HISS gives SnCrO2 [#194] ((11-20) in-plane biaxial strain of +1.5%) a magnetization M of 0.74 μB per atom.

r²SCAN predicts that ordered Mg0.5Zn0.5Te [#115] ((001) in-plane biaxial strain of -1.5%) has a cell volume per atom of 30.7 Å3/atom.

r²SCAN gives Sr3LaY3O9 [R3] a mass density of 5.031 g cm⁻³, an avg. NN distance rNN of 2.279 Å, a cell length a of 5.984 Å, a length of lattice vector c of 25.94 Å and a mean first-shell distance ⟨R⟩ for the Sr site of 2.621 Å.

vdW-DF-C09 predicts that Sc3Si5 [#189] has a cell volume per atom of 16.6 Å3/atom.

r²SCAN predicts that Al3NiPt2 [#160] ((11-20) in-plane biaxial strain of +1%) has a lowest Γ-point phonon frequency excluding acoustic modes (imaginary reported as negative) of 73.85 cm^-1.

r²SCAN predicts that NiSi [#59] (shear strain of +1.5% between the [010] and [100] directions) has an avg. NN distance rNN of 2.329 Å, a smallest first-neighbour distance of silicon of 2.329 Å and a maximum first-shell bond length around silicon of 2.660 Å.

r2SCAN+rVV10 gives CrNb6 [#12] (uniaxial [100] strain of +0.5%) an electronic density of states near the Fermi level (within about 0.2 eV) of 1.211 states/eV per atom, a total energy per atom referenced to zero strain of 0.110 meV/atom and a uniaxial stress (tension positive) of 0.335 GPa.

HISS+SOC predicts that IrO2 [#136] (uniaxial [100] strain of +2%) has a lowest Γ-point phonon frequency excluding acoustic modes (imaginary reported as negative) of -152.9 cm^-1.

HSE06+D3(BJ) gives AlZn3GaSe6 [R3m] a calculated E_gap of 0.47 eV.

rVV10 predicts that C5Sb4 [#161] (remark: without LO-TO splitting) has a highest Γ-point phonon frequency of 1140 cm^-1.

PBEsol+DMFT predicts that B2 AlRu [#221] has a calculated E_gap of 0.00 eV. As measured, AlRu (Pm-3m) has a band gap of 0 eV (metallic, no gap).

HSE predicts that AlPdTiLi [#216] (at the lattice parameters of LiZrPdAl) has a calculated E_gap of 0.88 eV.

EAM (force field) gives AgAuMg2 [#225] a cell volume per atom of 19.4 Å3/atom.

SevenNet-l3i5 (machine-learned potential) predicts that Ni3Ta4 [#191] has a bulk modulus of 227 GPa.

GGA-PBEsol predicts that Na2RbCsSe2 [#99] has a lowest Γ-point phonon frequency excluding acoustic modes (imaginary reported as negative) of 54.16 cm^-1, a relative permittivity εr (electronic contribution, averaged over directions) of 4.126, a n_avg (long-wavelength limit, mean over directions) of 2.031 and an optical birefringence (extraordinary minus ordinary) of -0.006.

GGA-PBEsol gives In4C2SSe [#82] (remark: without LO-TO splitting) a highest Γ-point phonon frequency of 614 cm^-1.

r²SCAN gives AlGa2NAs2 [Imm2] (+0.75% uniaxial strain along [100]) a total energy per atom referenced to zero strain of 0.529 meV/atom and a uniaxial stress (tension positive) of 1.259 GPa.

WC gives Na2KP [#59] (+1.5% biaxial strain in (001), no Poisson relaxation) (remark: without LO-TO splitting) a highest Γ-point phonon frequency of 220 cm^-1.

HSE predicts that In3ZnSr2 [#8] (remark: doubtful: it includes the strain energy of another functional's geometry) has a formation energy from the elements of -0.47 eV per atom.

r²SCAN gives ordered Sc0.5Ga0.5N [#99] a formation energy from the elements of -1.14 eV per atom.

HSE gives In2B2NSb3 [#156] a cell volume per atom of 21.3 Å3/atom.

HSE gives Pb3Mg2S4Se [#160] a formation energy from the elements of -0.81 eV per atom.

HSE predicts that cubic MgO2 has a calculated E_gap of 6.30 eV. Experimentally, MgO2 (Pa-3) has an optical gap of 4.41 eV (nanostructure, UV-Vis absorption).

HSE predicts that ordered Zr0.5Ti2.5Sn [#139] has an electronic density of states near the Fermi level (within about 0.4 eV) of 0.905 states/eV per atom, a modulus of rigidity (Hill average) of 57.10 GPa, a Hill-averaged Young's modulus of 147.8 GPa, a Γ-point frequency of the computational cell's topmost phonon branch of 259.9 cm^-1, a νH of 0.294 and a speed of sound (longitudinal, polycrystalline) of 5.556 km/s.